HSE06 hybrid DFT gives CuFeB₂ (Imm2, No. 44) (remark: doubtful: a missing or small moment may come from starting with too little spin, or none) a cell volume per atom of 8.9 Å³ per atom. DFT (PBEsol) predicts that K2YBiS4 (P2/m) (+0.75% uniaxial strain along [100]) has a cell volume per atom of 25.9 Å³ per atom. HISS+SOC gives PbBa₄O₅ (I4, No. 79) (+2% biaxial strain in the (001) plane) a calculated band-gap energy of 3.88 eV. r2SCAN meta-GGA gives K₄IBrCl₂F₄ (Amm2, No. 38) (-4.5% biaxial strain in the (001) plane, other dimensions held) a static dielectric constant κ of 6.5. DFT (PBEsol) gives Bi₃CdN (Pm3̄m, No. 221) a ΔH_f of 0.48 eV atom⁻¹. DFT-LDA gives MnSr₂O₂Cl₂ (I4/mmm, No. 139) a magnetization M of 0.61 μ_B/atom. r2SCAN meta-GGA gives TlSe-type InGaTe2 (I4/mcm) (at 4 GPa) a volume change of -11.63 %. HSE06 hybrid DFT gives Ga₄ZnP₄S (R3m, No. 160) a calculated smallest valence-to-conduction band gap at the same k-point of 2.425 eV. r2SCAN meta-GGA gives Be₄ZnSSe₄ (I4̄m2, No. 119) a directionally averaged hole effective mass (harmonic mean) of 0.446 mₑ. r2SCAN meta-GGA gives MgBaB₂O₅ (C2, No. 5) (-0.5% biaxial strain in the (100) plane) a cell volume per atom of 13.0 Å³ per atom. PET-OMat-S (machine-learned potential) predicts that Zn₂Cd₂SeTe₃ (P3m1, No. 156) has a cell volume per atom of 31.4 Å³ per atom. r²SCAN+D3(BJ) gives ScSi₂ (Cmcm, No. 63) a cell volume per atom of 16.4 Å³ per atom. In the lab, ScSi2 (P6/mmm) shows a volume of 14.97 Å³/atom (diffraction). HSE06 hybrid DFT predicts that Ti₃WSi₃Ge (Pm, No. 6) has an electronic density of states near the Fermi level (within about 0.2 eV) of 0.347 states/eV per atom. HSE06 hybrid DFT gives PbPdBr₆ (R3̄m, No. 166) a calculated smallest valence-to-conduction band gap at the same k-point of 1.079 eV. MACE-MPA-0 (machine-learned potential) predicts that MgCu4Sn (F-43m) (remark: without LO-TO splitting) has a highest-frequency Γ mode without LO–TO splitting of 280 cm^-1. r2SCAN meta-GGA gives PtRbO₆Br (P312, No. 149) (remark: doubtful: two programs disagree under PBEsol) a directionally averaged hole effective mass (harmonic mean) of 4.926 mₑ.